compound & symmetry & lab value & functional & remark & formation energy per atom [eV/atom] \\
\hline
monoclinic KCuH$_2$ & C2/m & - & PBEsol+D3(BJ) & doubtful: it includes the strain energy of another functional's geometry & -0.16 \\
orthorhombic SrAg$_2$TeS & Cmcm & - & r2SCAN & - & -0.88 \\
Ga5PAs3Sb & Cm & - & PET-OMAD-S+D3(BJ) (machine-learned potential) & - & -0.23 \\
triclinic Mg$_2$Ag$_3$PdAl$_4$ & P1 & - & PBEsol & - & -0.26 \\
orthorhombic FeCo$_4$Pt$_5$ & Pmmm & - & PBEsol & - & -0.10 \\
monoclinic HfNbCoSi$_2$ & C2/m & - & PBEsol & - & -0.84 \\
monoclinic Sn$_2$S$_3$ & P2$_1$/m & Sn2S3 (Pnma): formation enthalpy = -254.5 kJ/mol, or -0.5275 eV/atom (powder, 298 K, Knudsen effusion mass loss) & rVV10 & - & -0.49 \\
Cu2CdSiTe4 & Pmn21 & - & PBEsol & - & -0.11 \\